{"compound": "ceria (CeO2)", "space_group": "Fm-3m", "system": "-1.5% biaxial strain in the (110) plane", "observed": "unstrained CeO2 (cubic fluorite, Fm-3m): highest zone-centre phonon 464 cm⁻¹ (ceramic, 300 K, Raman scattering)", "method": "PBEsol", "remark": "without LO-TO splitting", "maximum zone-center phonon frequency (no LO-TO splitting) [cm-1]": 460}
{"compound": "hexagonal LiO", "space_group": "P63/mmc", "system": "+1% biaxial strain in the (11-20) plane", "observed": "unstrained LiO (P63/mmc): highest zone-centre phonon 790 cm⁻¹ (powder, Raman)", "method": "r2SCAN", "remark": "without LO-TO splitting", "maximum zone-center phonon frequency (no LO-TO splitting) [cm-1]": 830}
{"compound": "Na2UO4", "space_group": "I4/mmm", "method": "r2SCAN", "remark": "without LO-TO splitting", "maximum zone-center phonon frequency (no LO-TO splitting) [cm-1]": 738}
{"compound": "SrAg2S2", "space_group": "P-3m1", "method": "HSE06", "remark": "without LO-TO splitting", "maximum zone-center phonon frequency (no LO-TO splitting) [cm-1]": 253}
{"compound": "Pt2Al3", "space_group": "P-3m1", "method": "PBEsol", "remark": "without LO-TO splitting", "maximum zone-center phonon frequency (no LO-TO splitting) [cm-1]": 357}
{"compound": "ordered Sn1.5Si1.5Pb", "space_group": "P3m1", "system": "-0.5% biaxial strain in the (10-10) plane", "method": "PBEsol", "remark": "without LO-TO splitting", "maximum zone-center phonon frequency (no LO-TO splitting) [cm-1]": 320}
{"compound": "Sc2MgCAs", "space_group": "P4/mmm", "method": "PBEsol", "remark": "without LO-TO splitting", "maximum zone-center phonon frequency (no LO-TO splitting) [cm-1]": 688}
{"compound": "titanium silver boride (TiAgB)", "space_group": "Cmcm", "system": "+1.2% biaxial strain in the (100) plane", "method": "r2SCAN", "remark": "without LO-TO splitting", "maximum zone-center phonon frequency (no LO-TO splitting) [cm-1]": 812}